{"formula": "AgCoRhNb", "sg": "Pmmm", "case": "under biaxial strain of +1% in the (001) plane", "xc": "r²SCAN", "volume [Å³/atom]": 14.5}
{"formula": "VCu2Sr2F12", "sg": "P-1", "xc": "PBE+U", "largest spin moment on one atom [μB]": 0.990}
{"formula": "Si7C4Ge3", "sg": "R3m", "case": "at 6 GPa", "xc": "rev-vdW-DF2", "density of states within about 0.4 eV of the Fermi level [states/eV per atom]": 0.237}
{"formula": "MgSn2ZnO4", "sg": "P4/nmm", "case": "at 1 GPa", "xc": "PBE+D3(BJ)", "change in volume [%]": -2.467}
{"formula": "Cd4SeSTe2", "sg": "Pm", "case": "under biaxial strain of +2.4% in the (001) plane, other dimensions fixed", "xc": "PBEsol", "energy relative to the unstrained cell [meV/atom]": 9.762, "mean in-plane stress, positive in tension [GPa]": 2.252}
{"formula": "TiZrBa2O6", "sg": "P4/mmm", "case": "under biaxial strain of +2% in the (110) plane", "xc": "r²SCAN", "volume [Å³/atom]": 14.2}
{"formula": "GaIn2AsSb2", "sg": "P3m1", "xc": "PET-MAD-S 1.6 (machine-learned potential)", "volume [Å³/atom]": 30.8}
{"formula": "SnVSe4", "sg": "P-3m1", "case": "under biaxial strain of -1.2% in the (0001) plane", "xc": "PBE+D3(BJ)", "net moment [μB/atom]": 0.18}
{"formula": "WHfV2O8", "sg": "Cmmm", "case": "spins ferromagnetic", "xc": "LDA", "calculated band gap [eV]": 0.00}
{"formula": "GeSi4C4Sn", "sg": "P3m1", "case": "under biaxial strain of +1% in the (10-10) plane", "xc": "r²SCAN", "density of states within about 0.2 eV of the Fermi level [states/eV per atom]": 0.096, "energy relative to the unstrained cell [meV/atom]": 3.038, "mean in-plane stress, positive in tension [GPa]": 3.554}
{"formula": "SiGe", "sg": "P-6m2", "case": "under biaxial strain of -0.5% in the (10-10) plane", "xc": "GFN1-xTB (tight binding)", "energy relative to the unstrained cell [meV/atom]": 0.560, "mean in-plane stress, positive in tension [GPa]": -0.771}
{"formula": "WZrC", "sg": "P3m1", "case": "under biaxial strain of -1.5% in the (11-20) plane", "xc": "CHGNet 0.3.0 (machine-learned potential)", "energy relative to the unstrained cell [meV/atom]": 4.828, "mean in-plane stress, positive in tension [GPa]": -3.623}
{"formula": "B20 CoSi", "sg": "P2_13", "case": "under biaxial strain of -0.5% in the (001) plane", "xc": "PET-OMAD-S (machine-learned potential)", "volume [Å³/atom]": 10.5}
{"formula": "trigonal Te", "sg": "P3_221", "case": "under biaxial strain of -2.25% in the (0001) plane", "xc": "vdW-DF2", "remark": "doubtful: it relaxed to a cell whose proportions differ from the given one's by over 8%", "calculated band gap [eV]": 0.16, "experiment": "unstrained Te (hexagonal, P3121): band gap = 0.33 eV"}
{"formula": "Na6S5O", "sg": "P31m", "xc": "PBEsol", "remark": "doubtful", "mean electronic relative permittivity": 3.744, "long-wavelength refractive index (mean over directions)": 1.935}
{"formula": "Co3Ta", "sg": "R-3m", "case": "under biaxial strain of +1.2% in the (0001) plane", "xc": "PET-OMAD-S (machine-learned potential)", "volume [Å³/atom]": 11.7, "experiment": "unstrained Co3Ta (R-3m): volume = 12.21 Å³/atom (diffraction)"}
{"formula": "Ga2HgBa2O6", "sg": "R-3m", "xc": "PBEsol", "volume [Å³/atom]": 17.0}
{"formula": "Ti2Ni3PdSi2", "sg": "Pmm2", "xc": "PET-OMat-S (machine-learned potential)", "bulk modulus [GPa]": 166}
{"formula": "Ti2Sc2O7", "sg": "C2/m", "case": "ε_[100] = +0.75%, uniaxial", "xc": "PBEsol", "energy relative to the unstrained cell [meV/atom]": 0.382, "uniaxial stress, positive in tension [GPa]": 1.315}
{"formula": "ZnCdTe2", "sg": "P-4m2", "case": "under biaxial strain of -3% in the (001) plane", "xc": "HSE06@PBE", "calculated band gap [eV]": 1.46}
{"formula": "K4ZnP2", "sg": "R-3m", "xc": "PBE", "energy of formation [eV/atom]": -0.41}
{"formula": "HgCo2Ti", "sg": "Fm-3m", "case": "using the TiCo2Sn cell parameters", "xc": "PET-OMat-S (machine-learned potential)", "remark": "without LO-TO splitting", "top optical phonon [cm-1]": 203}
{"formula": "TaNbC", "sg": "P3m1", "case": "+1.5% biaxial strain in the (0001) plane, other dimensions held", "xc": "PET-MAD-S 1.6 (machine-learned potential)", "energy relative to the unstrained cell [meV/atom]": 10.22, "mean in-plane stress, positive in tension [GPa]": 7.562}
{"formula": "RuZrN2", "sg": "R-3m", "case": "ε_[11-20] = -3%, uniaxial", "xc": "HSE06@PBE", "calculated band gap [eV]": 1.39}
{"formula": "Zr2Au", "sg": "I4/mmm", "xc": "PBE", "lowest optical phonon at the zone centre (negative if imaginary) [cm⁻¹]": 93.83}
{"formula": "Cu2SiO4", "sg": "I4_1/amd", "case": "under biaxial strain of +2.4% in the (001) plane", "xc": "PBE", "lattice constant a [Å]": 5.521, "lattice constant c [Å]": 10.28, "density [g/cm³]": 4.643, "mean distance to the nearest neighbour [Å]": 1.755, "shortest distance from O to its first shell of neighbours [Å]": 1.667, "longest distance from O to its first shell of neighbours [Å]": 1.667}
{"formula": "HfZrSiO6", "sg": "P2", "case": "pressure: 1.5 GPa", "xc": "PBEsol", "volume [Å³/atom]": 20.4}
{"formula": "Na4SiGeO6", "sg": "Cm", "case": "at 9 GPa", "xc": "PBEsol+D3(BJ)-ATM", "calculated smallest direct gap [eV]": 4.279}
{"formula": "1T-TaSe2", "xc": "r²SCAN+rVV10", "remark": "without LO-TO splitting", "top optical phonon [cm-1]": 267}
{"formula": "AlInCu2O4", "sg": "P-3m1", "case": "under biaxial strain of -1% in the (10-10) plane", "xc": "HSEsol", "calculated band gap [eV]": 2.09}
{"formula": "Co7Mo3Ti3", "sg": "R3m", "case": "under biaxial strain of +0.75% in the (11-20) plane", "xc": "EAM (force field)", "volume [Å³/atom]": 13.9}
{"formula": "Al5InN5Sb", "sg": "P3m1", "case": "under biaxial strain of -2% in the (0001) plane", "xc": "PBEsol", "density of states within about 0.4 eV of the Fermi level [states/eV per atom]": 0.131, "mean in-plane stress, positive in tension [GPa]": -6.604}